First-principles data

| Crystal | Space group | Case | experiment | Functional | Remark | Result |
|---|---|---|---|---|---|---|
| tetragonal CdIn2GeN4 | I-42m, No. 121 | 300 K | - | r2SCAN | - | lattice thermal conductivity 36 W/(m K); isotopically pure lattice thermal conductivity 38 W/(m K); lattice thermal conductivity in 100 nm grains 13 W/(m K); lattice thermal diffusivity 16 mm²/s; isochoric heat capacity 2.20 MJ/(m³ K); heat capacity weighted anharmonic linewidth percent of frequency 0.54 |
| tetragonal ordered Sr0.5Ca0.5TiN2 | P4mm, No. 99 | 300 K | - | r2SCAN | - | lattice thermal conductivity (a) 5.5 W/(m K); lattice thermal conductivity (b) 5.5 W/(m K); lattice thermal conductivity (c) 3.4 W/(m K) |
| orthorhombic Ba2La2Mn4O11 | Cmmm, No. 65 | 300 K | - | r2SCAN+U | - | lattice thermal conductivity 4.1 W/(m K); isotopically pure lattice thermal conductivity 4.1 W/(m K); lattice thermal conductivity in 100 nm grains 3.0 W/(m K); lattice thermal diffusivity 1.6 mm²/s; isochoric heat capacity 2.64 MJ/(m³ K); heat capacity weighted anharmonic linewidth percent of frequency 2.5 |
| MgPSe2S | C2/m | at 600 K | - | r2SCAN+rVV10 | - | lattice thermal conductivity (a) 3.8 W/(m K); lattice thermal conductivity (b) 3.4 W/(m K); lattice thermal conductivity (c) 0.93 W/(m K) |
| orthorhombic Ca2TaN3 | Cmc2_1, No. 36 | 300 K | - | r2SCAN | - | lattice thermal conductivity 15 W/(m K); isotopically pure lattice thermal conductivity 15 W/(m K); lattice thermal conductivity in 100 nm grains 7.8 W/(m K); lattice thermal diffusivity 7.6 mm²/s; isochoric heat capacity 1.97 MJ/(m³ K); heat capacity weighted anharmonic linewidth percent of frequency 1.3 |
| trigonal BaCu2GeS4 | P3_121, No. 152 | 300 K | - | r2SCAN | - | lattice thermal conductivity 1.8 W/(m K); isotopically pure lattice thermal conductivity 1.8 W/(m K); lattice thermal conductivity in 100 nm grains 1.1 W/(m K); lattice thermal diffusivity 1.0 mm²/s; isochoric heat capacity 1.76 MJ/(m³ K); heat capacity weighted anharmonic linewidth percent of frequency 4.6 |
| monoclinic Mg2ZnO3 | Cc, No. 9 | 600 K | - | r2SCAN | - | lattice thermal conductivity 12 W/(m K); isotopically pure lattice thermal conductivity 13 W/(m K); lattice thermal conductivity in 100 nm grains 8.3 W/(m K); lattice thermal diffusivity 3.9 mm²/s; isochoric heat capacity 3.24 MJ/(m³ K); heat capacity weighted anharmonic linewidth percent of frequency 1.7 |
| CaCrF4 | I4/mcm | at 600 K | - | r2SCAN+U | - | lattice thermal conductivity 2.5 W/(m K); isotopically pure lattice thermal conductivity 2.5 W/(m K); lattice thermal conductivity in 100 nm grains 2.2 W/(m K); lattice thermal diffusivity 0.82 mm²/s; isochoric heat capacity 3.07 MJ/(m³ K); heat capacity weighted anharmonic linewidth percent of frequency 6.5 |
| Mg2NbN3 | C2/c | at 600 K | - | r2SCAN | - | lattice thermal conductivity 9.0 W/(m K); isotopically pure lattice thermal conductivity 9.1 W/(m K); lattice thermal conductivity in 100 nm grains 6.0 W/(m K); lattice thermal diffusivity 2.9 mm²/s; isochoric heat capacity 3.08 MJ/(m³ K); heat capacity weighted anharmonic linewidth percent of frequency 3.1 |
| V3B4 | Immm | at 600 K | - | r2SCAN | metallic, and in good metals electrons carry most of the heat; by r2SCAN, their part is 72 W/(m K) at 300 K; the lattice part leaves out scattering by electrons, so may be too high | lattice thermal conductivity 42 W/(m K); isotopically pure lattice thermal conductivity 42 W/(m K); lattice thermal conductivity in 100 nm grains 21 W/(m K); lattice thermal diffusivity 9.7 mm²/s; isochoric heat capacity 4.29 MJ/(m³ K); heat capacity weighted anharmonic linewidth percent of frequency 1.1 |
| VO2 | Pnma | at 600 K | - | r2SCAN+U | - | lattice thermal conductivity 4.5 W/(m K); isotopically pure lattice thermal conductivity 4.5 W/(m K); lattice thermal conductivity in 100 nm grains 3.7 W/(m K); lattice thermal diffusivity 1.8 mm²/s; isochoric heat capacity 2.47 MJ/(m³ K); heat capacity weighted anharmonic linewidth percent of frequency 3.9 |
| PbBi2CdO6 | R3 | at 300 K | - | r2SCAN | - | lattice thermal conductivity (a) 2.8 W/(m K); lattice thermal conductivity (b) 2.8 W/(m K); lattice thermal conductivity (c) 2.6 W/(m K) |
| monoclinic ordered AgAlSe0.5S1.5 | C2, No. 5 | 300 K | - | r2SCAN | - | lattice thermal conductivity (a) 0.90 W/(m K); lattice thermal conductivity (b) 0.82 W/(m K); lattice thermal conductivity (c) 0.93 W/(m K) |
| Na2HfCl6 | R-3 | at 300 K | - | r2SCAN+rVV10 | - | lattice thermal conductivity (a) 1.4 W/(m K); lattice thermal conductivity (b) 1.4 W/(m K); lattice thermal conductivity (c) 0.48 W/(m K) |
| rhombohedral La2H4S | R-3m, No. 166 | 300 K | - | r2SCAN | - | lattice thermal conductivity 16 W/(m K); isotopically pure lattice thermal conductivity 16 W/(m K); lattice thermal conductivity in 100 nm grains 9.7 W/(m K); lattice thermal diffusivity 9.6 mm²/s; isochoric heat capacity 1.64 MJ/(m³ K); heat capacity weighted anharmonic linewidth percent of frequency 1.3 |
| monoclinic Ca3Ga2P4 | C2/c, No. 15 | 300 K | - | r2SCAN | - | lattice thermal conductivity 2.0 W/(m K); isotopically pure lattice thermal conductivity 2.1 W/(m K); lattice thermal conductivity in 100 nm grains 1.5 W/(m K); lattice thermal diffusivity 1.2 mm²/s; isochoric heat capacity 1.70 MJ/(m³ K); heat capacity weighted anharmonic linewidth percent of frequency 2.8 |
| tetragonal Ba3InSe4Br | I4/mcm, No. 140 | 300 K | - | r2SCAN+rVV10 | - | lattice thermal conductivity 0.52 W/(m K); isotopically pure lattice thermal conductivity 0.53 W/(m K); lattice thermal conductivity in 100 nm grains 0.48 W/(m K); lattice thermal diffusivity 0.40 mm²/s; isochoric heat capacity 1.29 MJ/(m³ K); heat capacity weighted anharmonic linewidth percent of frequency 6.2 |
| K2MgH4 | I4/mmm | at 300 K | - | r2SCAN | - | lattice thermal conductivity (a) 11 W/(m K); lattice thermal conductivity (b) 11 W/(m K); lattice thermal conductivity (c) 5.1 W/(m K) |
| Ca2LaInSe4 | P2/m | at 300 K | - | r2SCAN+rVV10 | These force constants put the top of the spectrum at 230 cm⁻¹, where frozen waves give 243, so the fit is doubtful | lattice thermal conductivity 1.9 W/(m K); isotopically pure lattice thermal conductivity 1.9 W/(m K); lattice thermal conductivity in 100 nm grains 1.6 W/(m K); lattice thermal diffusivity 1.3 mm²/s; isochoric heat capacity 1.43 MJ/(m³ K); heat capacity weighted anharmonic linewidth percent of frequency 2.2 |
| NiTa2Te2O10 | P-1 | at 300 K | - | r2SCAN+U | - | lattice thermal conductivity 4.5 W/(m K); isotopically pure lattice thermal conductivity 4.5 W/(m K); lattice thermal conductivity in 100 nm grains 3.2 W/(m K); lattice thermal diffusivity 1.8 mm²/s; isochoric heat capacity 2.51 MJ/(m³ K); heat capacity weighted anharmonic linewidth percent of frequency 2.0 |
| orthorhombic CaLaAl3O7 | Cmm2, No. 35 | 300 K | - | r2SCAN | - | lattice thermal conductivity 2.2 W/(m K); isotopically pure lattice thermal conductivity 2.2 W/(m K); lattice thermal conductivity in 100 nm grains 1.9 W/(m K); lattice thermal diffusivity 0.96 mm²/s; isochoric heat capacity 2.25 MJ/(m³ K); heat capacity weighted anharmonic linewidth percent of frequency 4.4 |
| hexagonal CaLa4Si3O13 | P6_3, No. 173 | 600 K | - | r2SCAN | - | lattice thermal conductivity 1.3 W/(m K); isotopically pure lattice thermal conductivity 1.3 W/(m K); lattice thermal conductivity in 100 nm grains 1.2 W/(m K); lattice thermal diffusivity 0.49 mm²/s; isochoric heat capacity 2.73 MJ/(m³ K); heat capacity weighted anharmonic linewidth percent of frequency 5.9 |
| YSi3 | I4/mmm | at 600 K | - | r2SCAN | metallic, and in good metals electrons carry most of the heat; by r2SCAN, their part is 19 W/(m K) at 300 K; the lattice part leaves out scattering by electrons, so may be too high | lattice thermal conductivity 1.7 W/(m K); isotopically pure lattice thermal conductivity 1.7 W/(m K); lattice thermal conductivity in 100 nm grains 1.5 W/(m K); lattice thermal diffusivity 0.76 mm²/s; isochoric heat capacity 2.28 MJ/(m³ K); heat capacity weighted anharmonic linewidth percent of frequency 5.3 |
| hexagonal Cs6K3AlSb4 | P6_3/mmc, No. 194 | 300 K | - | r2SCAN+rVV10 | - | lattice thermal conductivity (a) 0.53 W/(m K); lattice thermal conductivity (b) 0.53 W/(m K); lattice thermal conductivity (c) 0.44 W/(m K) |
| rhombohedral RbYbO2 | R-3m, No. 166 | 300 K | - | r2SCAN | - | lattice thermal conductivity 9.4 W/(m K); isotopically pure lattice thermal conductivity 9.6 W/(m K); lattice thermal conductivity in 100 nm grains 7.0 W/(m K); lattice thermal diffusivity 4.3 mm²/s; isochoric heat capacity 2.21 MJ/(m³ K); heat capacity weighted anharmonic linewidth percent of frequency 1.6 |
| Ba3GeO | Pnma | at 300 K | thermal conductivity = 0.77 W/(m K) (polycrystal, 80.4% dense, 300 K, less the electrons' part, laser flash) | r2SCAN+rVV10 | - | lattice thermal conductivity (a) 1.1 W/(m K); lattice thermal conductivity (b) 1.2 W/(m K); lattice thermal conductivity (c) 1.2 W/(m K) |
| tetragonal VPt8 | I4/mmm, No. 139 | 300 K | - | r2SCAN | metallic, and in good metals electrons carry most of the heat; the lattice part leaves out scattering by electrons, so may be too high | lattice thermal conductivity 4.2 W/(m K); isotopically pure lattice thermal conductivity 4.2 W/(m K); lattice thermal conductivity in 100 nm grains 3.3 W/(m K); lattice thermal diffusivity 1.6 mm²/s; isochoric heat capacity 2.67 MJ/(m³ K); heat capacity weighted anharmonic linewidth percent of frequency 1.6 |
| orthorhombic ordered Ba0.5Ca0.5Ga2O4 | Imm2, No. 44 | 600 K | - | r2SCAN | - | lattice thermal conductivity (a) 1.6 W/(m K); lattice thermal conductivity (b) 1.6 W/(m K); lattice thermal conductivity (c) 1.6 W/(m K) |
| Ba2MnTeO6 | Fm-3m | at 600 K | - | r2SCAN+U | - | lattice thermal conductivity 2.8 W/(m K); isotopically pure lattice thermal conductivity 2.8 W/(m K); lattice thermal conductivity in 100 nm grains 2.3 W/(m K); lattice thermal diffusivity 0.99 mm²/s; isochoric heat capacity 2.81 MJ/(m³ K); heat capacity weighted anharmonic linewidth percent of frequency 3.6 |
| monoclinic Y4Al2O9 | - | 300 K | - | r2SCAN | - | lattice thermal conductivity 3.3 W/(m K); isotopically pure lattice thermal conductivity 3.3 W/(m K); lattice thermal conductivity in 100 nm grains 2.3 W/(m K); lattice thermal diffusivity 1.4 mm²/s; isochoric heat capacity 2.31 MJ/(m³ K); heat capacity weighted anharmonic linewidth percent of frequency 2.7 |
| InTe2Se | P21/m | at 300 K | - | r2SCAN+rVV10 | metallic, and in good metals electrons carry most of the heat; the lattice part leaves out scattering by electrons, so may be too high | lattice thermal conductivity (a) 2.2 W/(m K); lattice thermal conductivity (b) 2.1 W/(m K); lattice thermal conductivity (c) 0.46 W/(m K) |
| rhombohedral Cu3NbTeSe3 | R3m, No. 160 | 300 K | - | r2SCAN | - | lattice thermal conductivity (a) 4.6 W/(m K); lattice thermal conductivity (b) 4.6 W/(m K); lattice thermal conductivity (c) 5.0 W/(m K) |